triclinic C15H13MnN2O4 [P-1] by r²SCAN+rVV10 → E(VB) − E(VB−1) 0.00 eV
cubic CoIrAl2 [Fm-3m] by r2SCAN → calculated fundamental gap including spin–orbit effects 0.00 eV
orthorhombic SrPd3Ge2 [Imma] by r2SCAN → real dielectric function ε1(633 nm) 3.4, absorptive part ε2 of the complex permittivity for 633 nm light 17
orthorhombic BaCu2SiS4 [I222] by r2SCAN → hole effective mass along b 0.49 m_0, mh* along c 0.64 m_0, m*h,a 1.0 m_0
monoclinic C8H10N2O3 [Cc] by r²SCAN+rVV10 → electron effective mass m* 4.40 m_0
orthorhombic CsGdCdTe3 [Cmcm] by r²SCAN+rVV10 → K/μ 1.53, vl 2.62 km s⁻¹, speed of sound (transverse waves) 1.55 km s⁻¹, vm 1.72 km s⁻¹, Debye temperature 153 K, minimal lattice thermal conductivity (k_min) 0.29 W m-1 K-1
PbTe [P63/mmc] by r²SCAN+rVV10 → V/N 35 Å3/atom; vs measured: PbTe (Fm-3m): volume 29.18 Å³/atom (diffraction)
tetragonal Sc2PtGa [P4/mmm] by r2SCAN → shear modulus 48.9 GPa, Young modulus 128 GPa, ν 0.31, theoretical density 8.10 g/cm^3, bulk modulus 110 GPa, universal anisotropy 0.79